Calculated properties

Compound  Symmetry  experimental value  Theory  Bulk modulus [GPa]
Zr3N2S2  #166  -  r²SCAN+D4  73
Ag3(SO4)4  #2  -  r2SCAN  19
Ru3Al2Ge2  #139  -  r2SCAN  201
Zr3FeAl5  P-3m1  -  r2SCAN  122
NbNCl2  #12  -  r²SCAN+rVV10  27
alpha-AgVO3  -  -  r2SCAN  42
ZnB2O4  R-3  -  r²SCAN+rVV10  240
TiVInC  P63mc  -  PBEsol  139
MgRuS2  #164  -  r2SCAN  120
TbIr3B2  P6/mmm  -  r2SCAN  265
TmTi31C32  C2/m  -  r2SCAN  257
GaAlIr2Te8  P2/m  -  r²SCAN+D4  58
LaOs2B2  Fddd  -  r²SCAN+rVV10  202
Nb3Zn  #129  -  r2SCAN  152
LuYGe2  #38  -  r2SCAN  88
BaSi2O2N2  #14  -  r2SCAN  71
Sr2CuAsTe  P63/mmc  -  r²SCAN+rVV10  52
RbInAs  #14  -  r²SCAN+rVV10  24
Na3HI2  Pnma  -  r²SCAN+rVV10  18
Be2GaGe2N5  #4  -  r2SCAN  206
ordered Hf0.5Zr0.5Se2  #10  -  r²SCAN+rVV10  35
Cu(NO3)2  #26  -  r²SCAN+U+rVV10  31
BaPd6O8  #225  -  r2SCAN  139
3R-AgAlO2  -  -  r²SCAN+rVV10  179
WTeSe  #11  -  r²SCAN+rVV10  45
Mg2BeGa4Al2Te12  #5  -  r2SCAN  33
Ba2Nb4O7  #139  -  PBEsol  165
Sr(NO3)2  #205  bulk modulus = 33.66 GPa (293 K, from ultrasonic elastic constants)  r2SCAN  37
OsZnSi  #43  -  r2SCAN  228
stannite Cu2ZnSiTe4  #121  -  r2SCAN  57
Sr12Ca4BiAs3Te10  #166  -  r²SCAN+rVV10  37
ScNbGe2  Pmn21  -  r²SCAN+rVV10  134